First-principles data

Formula & Symmetry & Case & experiment & Method & Remark & Result \\
\hline
PtS3SeZr & - & 2D form & - & r2SCAN & doubtful: it includes the strain energy of another functional's geometry & formation energy -1.01 eV/atom \\
TaVO5 (tantalum vanadium oxide) & P2_1/m & +1% uniaxial strain along [100] & - & PET-OMat-S (machine-learned potential) & - & energy relative to the unstrained cell 0.578 meV/atom; uniaxial stress, positive in tension 1.319 GPa \\
NaMnO2 & P-1 & at 4.5 GPa & NaMnO2 (C2/m) at ambient pressure: volume = 10.70 Å³/atom (diffraction) & MACE-MPA-0 (machine-learned potential) & - & volume 11.0 Å³/atom \\
Cu-Ag-In-Sn compound CuAgInSn & P3m1 & +2% biaxial strain in the (10-10) plane & - & MACE-MPA-0 (machine-learned potential) & - & volume 22.9 Å³/atom \\
ScCo6InN2 & P4/mmm & -1% biaxial strain in the (001) plane & - & PBEsol & - & volume 10.7 Å³/atom \\
Ti3AlN4 (titanium aluminum nitride) & P3m1 & - & - & PBEsol & - & lowest optical phonon at the zone centre (negative if imaginary) 117.8 cm⁻¹ \\
ordered Sc0.5In0.25Ga0.25N & Cmmm & - & - & PET-OMat-S (machine-learned potential) & - & volume 11.6 Å³/atom \\
V2Nb3Ta2C7 & R3m & -1% uniaxial strain along [0001] & - & PET-OMat-S (machine-learned potential) & - & energy relative to the unstrained cell 1.336 meV/atom; uniaxial stress, positive in tension -3.914 GPa \\